First-principles data

## delta-tungsten mononitride (P-6m2)
PBEsol results
lattice constant a: 2.841 Å
lattice constant c: 2.880 Å
density: 16.32 g/cm³
mean distance to the nearest neighbour: 2.183 Å
shortest distance between two atoms: 2.183 Å
experiment: a = 2.9 Å (hP2), density 15940 kg/m³ (hexagonal)

## In2GaN3 (P3m1), Ga-site Sn (site 1 of 2), 1-in-6 replacement
PBE results
lattice constant a: 3.484 Å
lattice constant c: 17.05 Å
mean distance from the doped site to its 4 nearest neighbours: 2.161 Å
change in volume per atom: 1.909 %

## β-tritin tetranitride (P6_3/m)
PBEsol results
lattice constant a: 8.831 Å
lattice constant c: 3.436 Å
density: 5.898 g/cm³
mean distance to the nearest neighbour: 2.030 Å
shortest distance between two atoms: 2.025 Å
experiment: Sn3N4 (γ, spinel, Fd-3m): density 7.42 g/cm³

## MnCoB4 (Pmm2), Co-site Ga, 1-in-4 replacement
PBEsol results
lattice constant a: 2.799 Å
lattice constant b: 4.428 Å
lattice constant c: 3.791 Å
mean distance from the doped site to its 8 nearest neighbours: 2.187 Å
change in volume per atom: 3.025 %

## InSi2TaO8 (I-4m2)
PBE results
lattice constant a: 6.596 Å
lattice constant c: 6.020 Å

## ZrSnSe4 (P-3m1), Bi substituting for Sn, 1 in 4
r2SCAN+D3(BJ) results
lattice constant a: 3.832 Å
lattice constant c: 12.43 Å
mean distance from the doped site to its 6 nearest neighbours: 2.827 Å
change in volume per atom: 1.657 %

## ordered Sn0.5Ge0.5C (P3m1), Ge-site Sb (site 1 of 2), with 25% antimony
PBE results
lattice constant a: 3.482 Å
lattice constant c: 11.40 Å
mean distance from the doped site to its 4 nearest neighbours: 2.163 Å
change in volume per atom: 4.548 %

## Sc3InN4 (C2/m)
PBE results
lattice constant a: 10.68 Å
lattice constant b: 3.239 Å
lattice constant c: 5.592 Å
density: 5.326 g/cm³
mean distance to the nearest neighbour: 2.244 Å
β of the conventional cell: 99.74 °

## SnGeS2Se2, sheet
PBEsol results
lattice constant a: 3.604 Å
lattice constant b: 6.252 Å
mean distance to the nearest neighbour: 2.504 Å
height between the outermost atoms: 3.011 Å
mean distance from Se to its 3 nearest neighbours: 2.605 Å

## ordered W0.5Mo0.5Si2 (Cmmm)
PBE results
lattice constant a: 4.558 Å
lattice constant b: 7.871 Å
lattice constant c: 4.560 Å
density: 7.960 g/cm³
mean distance to the nearest neighbour: 2.608 Å
shortest distance between two atoms: 2.598 Å

## cubic perovskite RbMgF3 (Pm-3m), Sr substituting for Rb, 25% Sr
r2SCAN results
lattice constant a: 4.108 Å
mean distance from the doped site to its 12 nearest neighbours: 2.790 Å
change in volume per atom: 3.572 %

## BaCo2As2O8 (R-3)
PBE results
lattice constant a: 5.004 Å
lattice constant c: 24.50 Å
density: 4.998 g/cm³
mean distance to the nearest neighbour: 1.877 Å
mean distance from As to its 4 nearest neighbours: 1.736 Å
experiment: a = 5.004, c = 23.491 Å (trigonal honeycomb, hexagonal setting, powder XRD)

## SiO2 (silicon(IV) oxide) (P1), Si-site Ge (site 1 of 4), 1-in-8 replacement
PBEsol results
remark: doubtful
lattice constant a: 4.954 Å
lattice constant c: 7.085 Å
mean distance from the doped site to its 4 nearest neighbours: 1.745 Å
change in volume per atom: 1.128 %

## CsNa3O2 (C2/m)
PBEsol results
lattice constant a: 13.47 Å
lattice constant b: 3.809 Å
lattice constant c: 9.080 Å
density: 3.357 g/cm³
mean distance to the nearest neighbour: 2.366 Å
β of the conventional cell: 96.64 °

## theta-aluminum(III) oxide, O-site N (site 2 of 3), 1-in-18 replacement
PBEsol results
lattice constant a: 11.92 Å
lattice constant b: 2.933 Å
lattice constant c: 5.609 Å
mean distance from the doped site to its 3 nearest neighbours: 1.850 Å
change in volume per atom: 0.911 %

## SiPb (P6_3mc), Pb-site In, 1-in-18 replacement
PBE results
lattice constant a: 4.411 Å
lattice constant c: 7.282 Å
mean distance from the doped site to its 4 nearest neighbours: 2.634 Å
change in volume per atom: -0.696 %

## NaCu2 (Fd-3m), Cu-site Li, 1-in-16 replacement
r2SCAN results
lattice constant a: 7.193 Å
mean distance from the doped site to its 6 nearest neighbours: 2.623 Å
change in volume per atom: 1.725 %

## In2GaAlAs3P (Cm)
PBEsol results
lattice constant a: 13.64 Å
lattice constant b: 4.118 Å
lattice constant c: 7.122 Å
density: 4.907 g/cm³
mean distance to the nearest neighbour: 2.453 Å
β of the conventional cell: 99.89 °

## Cd4Zn2S5Se (P1)
PBE results
lattice constant a: 4.108 Å
lattice constant b: 6.732 Å
lattice constant c: 10.90 Å

## Si6C5Ge (Cm), Si-site Ga (site 2 of 6), with 8.33% gallium
PBE results
lattice constant a: 10.92 Å
lattice constant b: 3.150 Å
lattice constant c: 9.664 Å
mean distance from the doped site to its nearest neighbour: 1.991 Å
change in volume per atom: 0.576 %

## RuTe2 (Pa-3), In substituting for Ru, 25% In
r2SCAN results
lattice constant a: 6.634 Å
mean distance from the doped site to its 6 nearest neighbours: 2.979 Å
change in volume per atom: 9.332 %

## ordered HfSe1.5S0.5 (Cm)
PBE+D3(BJ) results
lattice constant a: 13.61 Å
lattice constant b: 3.691 Å
lattice constant c: 6.380 Å
density: 7.346 g/cm³
mean distance to the nearest neighbour: 2.603 Å
β of the conventional cell: 117.9 °

## hexagonal diamond Si (P63/mmc), In substituting for Si, 1 in 36
r2SCAN results
lattice constant a: 3.841 Å
lattice constant c: 6.392 Å
mean distance from the doped site to its 4 nearest neighbours: 2.534 Å
change in volume per atom: 1.523 %

## Hf4WC5 (R-3m)
PBEsol results
lattice constant a: 3.213 Å
lattice constant c: 39.42 Å